{"formula": "NiPt2Pd", "sg": "Pmmm", "xc": "optB88-vdW", "formation enthalpy [eV/atom]": -0.04}
{"formula": "ordered Ge1.5Si1.5N4", "sg": "R3", "case": "(10-10) plane strained biaxially by -2.4%", "xc": "PBE0@PBE", "calculated minimum direct energy gap [eV]": 5.588}
{"formula": "CsCl-type cobalt aluminide", "xc": "DFT-r2SCAN", "remark": "without LO-TO splitting", "top zone-centre optical mode [cm⁻¹]": 348}
{"formula": "Ni4LuP2", "sg": "P4_2/mnm", "xc": "DFT-PBEsol", "unit-cell parameter a [Å]": 6.941, "cell length c [Å]": 3.545, "ρ [g/cm3]": 9.173, "avg. NN distance rNN [Å]": 2.329, "measured": "a = 7.047, c = 3.583 Å (polycrystal, powder X-ray diffraction)"}
{"formula": "MoGeSi", "sg": "P4/mmm", "xc": "DFT-PBE", "cell volume per atom [Å³ per atom]": 14.5}
{"formula": "Co3NiSi8", "sg": "Pm-3m", "xc": "GFN1-xTB (tight binding)", "cell volume per atom [Å³ per atom]": 13.9}
{"formula": "Li3As", "sg": "P63/mmc", "case": "on the lattice of Li3Sb", "xc": "DFT-PBE", "elastic constant C33 [GPa]": 47.70, "elastic constant C44 [GPa]": 12.07, "Poisson's ratio (Hill)": 0.156, "speed of sound (longitudinal, polycrystalline) [km/s]": 3.982, "transverse elastic wave velocity in the polycrystal [km/s]": 2.541, "θD from the mean sound velocity [K]": 307.7}
{"formula": "TiBiAl2O6", "sg": "R3", "xc": "PET-OMat-S (machine-learned potential)", "remark": "without LO-TO splitting", "top zone-centre optical mode [cm⁻¹]": 678}
{"formula": "TaZrSiN", "sg": "R3m", "xc": "MACE-MPA-0 (machine-learned potential)", "bulk modulus [GPa]": 129}
{"formula": "HfN", "sg": "F-43m", "xc": "DFT-PBEsol", "formation enthalpy [eV/atom]": -1.62, "measured": "HfN (cubic, Fm-3m): formation enthalpy -88.24 kcal/mol"}
{"formula": "HgCdSTe", "sg": "P3m1", "case": "(0001) plane strained biaxially by +1%", "xc": "r2SCAN+rVV10", "cell volume per atom [Å³ per atom]": 30.4}
{"formula": "Hf2SnSiO8", "sg": "Pm", "xc": "DFT-PBEsol", "mh* (harmonic average over directions) [mₑ]": 1.850}
{"formula": "CsCl-type cesium bromide", "sg": "Pm-3m", "case": "pressure: 2 GPa", "xc": "DFT-r2SCAN", "electron effective mass [mₑ]": 0.51}
{"formula": "Y2GdN3", "sg": "P-3m1", "xc": "DFT-PBEsol", "magnetic moment per atom [μB per atom]": 1.17}
{"formula": "Zn2MgO3", "sg": "Cmc2_1", "xc": "DFT-PBEsol", "remark": "doubtful: the differences between the cells may be largely numerical noise or rounding", "electron effective mass [mₑ]": 0.23}
{"formula": "Al2InP3", "sg": "P3m1", "case": "strained +1.2% in shear between [0001] and [1-100]", "xc": "PET-OMat-S (machine-learned potential)", "strain energy [meV atom⁻¹]": 0.317, "shear stress τ [GPa]": 0.398}
{"formula": "V2O3 (vanadium(III) oxide)", "sg": "R-3m", "case": "(0001) plane strained biaxially by -0.8%", "xc": "DFT-PBEsol", "DOS near EF (about ±0.2 eV) [states/eV per atom]": 0.429, "strain energy [meV atom⁻¹]": 2.029, "mean in-plane normal stress in the tension-positive convention [GPa]": -2.246}
{"formula": "Si2CGe", "sg": "P-6m2", "xc": "DFT (LDA)", "cell volume per atom [Å³ per atom]": 19.9}
{"formula": "SnFe4Ti2C", "sg": "P4/mmm", "xc": "PET-OMat-S (machine-learned potential)", "cell volume per atom [Å³ per atom]": 11.9}
{"formula": "CsCl-type GaIr", "sg": "Pm-3m", "xc": "SevenNet-0 (machine-learned potential)", "remark": "without LO-TO splitting", "top zone-centre optical mode [cm⁻¹]": 107}
{"formula": "Hf3Na2Cl8", "sg": "R3m", "case": "(11-20) plane strained biaxially by +1.5%", "xc": "DFT-r2SCAN", "unit-cell parameter a [Å]": 7.117, "cell length c [Å]": 21.03, "ρ [g/cm3]": 4.728, "avg. NN distance rNN [Å]": 2.614, "shortest center-to-vertex distance in the Cl coordination polyhedron [Å]": 2.527, "maximum distance from Cl to its first-shell neighbors [Å]": 2.852}
{"formula": "ReWSe4", "case": "2D form", "xc": "r2SCAN+rVV10", "workfunction [eV]": 4.90}
{"formula": "rock-salt LiCl", "sg": "Fm-3m", "case": "+2% uniaxial strain along [111]", "xc": "GW (G0W0 from LDA)", "calculated Eg [eV]": 8.86, "measured": "unstrained LiCl (rock salt, Fm-3m): band gap 9.4 eV (mostly low-temperature values)"}
{"formula": "wurtzite germanium carbide", "case": "initially wurtzite", "xc": "DFT-PBEsol", "formation enthalpy [eV/atom]": 0.37}
{"formula": "Sm-123 (SmBCO)", "case": "(001) plane strained biaxially by -2%", "xc": "DFT-PBEsol", "calculated Eg [eV]": 0.00}
{"formula": "rock-salt RbCl", "sg": "Fm-3m", "xc": "DFT-r2SCAN", "cell volume per atom [Å³ per atom]": 36.1, "measured": "volume 35.63 Å³/atom (diffraction)"}
{"formula": "orthorhombic lead(II) chloride", "case": "[100] axis strained uniaxially by +0.8%", "xc": "SevenNet-l3i5 (machine-learned potential)", "strain energy [meV atom⁻¹]": 0.108, "uniaxial stress (+ tensile, − compressive) [GPa]": 0.157}
{"formula": "Co4CaSrO8", "sg": "Imm2", "xc": "PBE+U", "unit-cell parameter a [Å]": 8.058, "lattice parameter b [Å]": 9.270, "cell length c [Å]": 5.127}
{"formula": "Ruddlesden-Popper Sr2ZrO4", "sg": "I4/mmm", "case": "at 4 GPa", "xc": "rigid-ion Morse (force field)", "cell volume per atom [Å³ per atom]": 15.4}
{"formula": "AuLiClI", "sg": "Pmm2", "xc": "PBE+D3(BJ)", "mh* (harmonic average over directions) [mₑ]": 0.479}
{"formula": "Ge2Sb2S5", "sg": "Cm", "case": "(001) plane strained biaxially by -2%", "xc": "DFT-PBEsol", "cell volume per atom [Å³ per atom]": 21.7}
{"formula": "fcc tin", "case": "uniaxially strained by +2.4% along [111], zero transverse strain", "xc": "DFT (LDA)", "remark": "doubtful", "strain energy [meV atom⁻¹]": 1.018}